Simulation summary

With PBEsol, we obtain for MgLaPd2 in R-3m a bulk modulus of 76 GPa. Calculations on a Pd_{Ta}^0 center in Zn2Pd9Ta in P4/mmm, #123 (supercell size: 48 atoms) with r2SCAN yield a density of states within about 0.4 eV of the Fermi level of 0.773 states/eV per atom. Calculations on a V_{Sr}^0 center (site 1 of 3) in ordered Sr0.75Ca0.25Ag in P4/mmm, #123 (supercell size: 32 atoms) with r2SCAN yield a mean outward shift of the defect site's first shell of neighbours of 0.182 Å and a largest shift of a host atom of 0.252 Å. Calculations on an atomically thin sheet of ordered Hf0.8Ti0.2S0.2Se1.8 in Cm, #8 (2-layer) with vdW-DF3-opt1 yield an electron affinity of 5.48 eV. Calculations on Ga2RbF7 in Cmmm, #65 with DD-r²SCANH yield a computed band gap of 9.50 eV. Calculations on Co4Rh2Ir in Imm2, #44 with HSE06 yield a density of states within about 0.4 eV of the Fermi level of 0.498 states/eV per atom, a spin polarisation near the Fermi level of -33.63 % and a largest spin moment on one atom of 2.288 μB. With r2SCAN, we obtain for Hg2Zn5Te7 in Cm a computed widest gap near the Fermi level of 0.909 eV and a computed gap between filled and empty levels of 0.909 eV. Calculations on the (110) surface of La2YNi in Pnma (8.6 Å film) with PBEsol yield a work function of 2.93 eV. With PBEsol, we obtain for a V_{S}^0 center in ZrAsS in C2/m, #12 (supercell size: 30 atoms) a density of states within about 0.4 eV of the Fermi level of 0.249 states/eV per atom. With LDA, we obtain for Ge substituting for As (site 5 of 6) in Ga4PAs3 in Pm (1 in 12) a computed widest gap near the Fermi level of 0.281 eV and a computed gap between filled and empty levels of 0.000 eV. As measured, Ga4PAs3 (alloy, F-43m) has a band gap of 1.72 eV (film, photoluminescence). Calculations on a (101)-oriented surface of GaZnZr4 in P4/mcc, #124 (8.2 Å thick film) with PBEsol yield a surface energy of 1.80 J/m². Calculations on a Ca_{Hf} center in Ni2HfSi2 in I4/mmm, #139 (site fraction 1/5) with r2SCAN yield a lattice constant a of 3.777 Å, a lattice constant c of 9.556 Å, a mean distance from the doped site to its 16 nearest neighbours of 2.996 Å and a change in volume per atom of 2.168 %. Calculations on a neutral Ta-on-W antisite in TaWS4 in R3m (24-atom cell) with rVV10 yield a density of states within about 0.4 eV of the Fermi level of 0.474 states/eV per atom. With HSE06, we obtain for the (110) surface of Ta5Rh in P4/mmm (9.2 Å film) a work function of 4.72 eV. With MS-PBEl, we obtain for LiTl2TiCl6 in P-3m1 (remark: doubtful: it includes the strain energy of another functional's geometry) a formation energy of -1.43 eV per atom. Calculations on Ba3Ga3Si2TaO14 in P321, #150 with HISS yield a computed widest gap near the Fermi level of 6.696 eV and a computed gap between filled and empty levels of 6.696 eV. Calculations on a Mo_{Fe}^0 center in Fe4MoMg in F-43m, #216 (supercell size: 24 atoms) with PBEsol+DMFT yield a largest lasting moment of a d shell in the paramagnet of 1.071 μB and a largest instantaneous moment of a d shell of 2.064 μB. With r2SCAN, we obtain for a v_{O}^0 center (site 1 of 3) in VKS2O8 in C2/m, #12 (supercell size: 36 atoms) a net spin moment of the cell of 6 μB and a largest spin moment on one atom of 1.661 μB. Calculations on NaZnHgGaO4 in I-4 with TASK yield a hole mass (harmonic mean over directions) of 0.838 m_e. With HSE06, we obtain for a V_{Co}^0 center (13-fold site) in CuCo6Ti5 in C2/m, #12 (supercell size: 24 atoms, reference: pure elements) (remark: doubtful: it includes the strain energy of another functional's geometry) a formation energy of 0.26 eV. Calculations on Hg2GeTe4 in C2, #5 with PBEsol yield a volume of 31.7 Å³ per atom. With PBEsol, we obtain for the (010) surface of MgZn3SSe3 in Cm (4.0 Å film) a surface energy of 0.37 J/m². Calculations on a Si_{Ge} center in AuZr4Ge in P4/mcc, #124 (site fraction 1/4) with PET-MAD-S 1.6 (machine-learned potential) yield a substitution energy of -0.13 eV. With r²SCAN+D3(BJ), we obtain for the (100) surface of TiGeO4 in C2/m (14.0 Å film) a surface energy of 1.48 J/m². Calculations on a (110)-oriented surface of MnCrNb2 in Fm-3m, #225 (10.8 Å thick film) with r2SCAN yield a surface energy of 2.18 J/m². Calculations on Pd4Sr2P3 in I-4m2, #119 with HSE06 yield a computed band gap of 0.00 eV. Calculations on a V_{Ge}^0 center (site 3 of 6) in ordered Sn0.25Si0.25Ge0.5 in Pmm2, #25 (supercell size: 32 atoms) with AM05 (remark: doubtful) yield a net spin moment of the cell of 0.002 μB. Calculations on AuLaSrGe in F-43m, #216 with HSE06 yield a computed band gap of 0.00 eV. Calculations on a Hf_{Ta} center (site 4 of 4) in Cr2Ta4C3 in P3m1, #156 (site fraction 1/16) with r2SCAN yield a density of states within about 0.4 eV of the Fermi level of 0.423 states/eV per atom. With HSE06, we obtain for Li4SO3H4 in Pm, #6 a density of 1.619 g/cm³, a mean distance to the nearest neighbour of 1.376 Å, a lattice constant a of 4.668 Å, a lattice constant b of 5.258 Å, a lattice constant c of 4.705 Å and a β of the conventional cell of 96.55 °. Calculations on a (100)-oriented surface of BaSe2S in P-421m, #113 (7.1 Å thick film) with HSE03 yield an ionization energy of 5.62 eV. Calculations on Mo substituting for V in NaAgV2O4F4 in P2/c (1 in 8) with r²SCAN+D3(BJ) yield a net spin moment of the cell of 1 μB and a largest spin moment on one atom of 0.749 μB.